Q: What does GGA-PBE give for the (101) surface of ThCr2Si2-type SrCo2P2 in I4/mmm (10.6 Å film)?
A: The density of states within about 0.2 eV of the Fermi energy is 0.639 states/eV per atom.

Task: estimate the GGA-PBEsol result for rock-salt CaSe in Fm-3m.
Answer: longitudinal sound speed in the polycrystalline material 5.044 km s⁻¹, aggregate shear-wave velocity V_S 2.990 km s⁻¹ and θ_D from the mean sound velocity 336.3 K

Q: What does MACE-MPA-0 (machine-learned potential) give for a neutral silicon vacancy (site 1 of 2) in ordered Ge0.25Si0.75O2 in Cmmm (24-atom cell, from the pure elements)?
A: The formation energy E_f is 13.46 eV.

Task: estimate the GGA-PBE result for a neutral Si-on-P antisite in chalcopyrite MgSiP2 in I-42d (32-atom cell).
Answer: mean outward displacement of first-shell atoms from the defect site 0.077 Å and maximum atomic displacement in the host lattice 0.136 Å

Task: estimate the r²SCAN result for the (001) facet of alpha-C2La (9.8 Å film).
Answer: vacuum work function 3.91 eV

Task: estimate the GGA-PBEsol result for the (001) facet of ordered RuGe0.5Si0.5 in P21 (4.8 Å film).
Answer: surface energy 2.33 J m⁻²

Q: What does r²SCAN give for a neutral silicon vacancy in ordered Sn0.75Si0.25 in P-4m2 (32-atom cell)?
A: The calculated energy of the lowest unoccupied state relative to the highest occupied state is 0.000 eV.

Q: What does GGA-PBEsol give for a neutral zinc vacancy in L12 TiZn3 in Pm-3m (32-atom cell)?
A: The mean outward displacement of first-shell atoms from the defect site is -0.007 Å and the maximum atomic displacement in the host lattice is 0.045 Å.

Task: estimate the rev-vdW-DF2 result for a neutral sulfur-on-molybdenum antisite (site 1 of 2) in Mo2ReS8W in Pmm2 (24-atom cell) (remark: doubtful: the average over energy may be far from the value at the Fermi level itself, and can even change the other way).
Answer: density of states within about 0.4 eV of the Fermi energy 0.143 states/eV per atom

Q: What does GGA-PBE give for a substitutional bismuth impurity at the silicon site (site 3 of 6) in ordered Si0.5Ge0.5 in Pm (1 in 12)?
A: The length of lattice vector a is 6.983 Å, the b is 4.032 Å, the c-axis length is 9.809 Å, the ⟨d⟩ from the doped site to its 4 NNs is 2.684 Å and the volumetric strain based on volume per atom is 4.209 %.

Task: estimate the MACE-MPA-0 (machine-learned potential) result for MoO3 in P4/nmm.
Answer: atomic volume 14.8 A^3/atom
When MoO3 (Pnma) is measured, the volume is 12.69 Å³/atom (diffraction).

Task: estimate the WC result for AlAs4B3Ga4N4 in P3m1 (remark: doubtful: it includes the strain energy of another functional's geometry).
Answer: formation enthalpy -0.32 eV atom⁻¹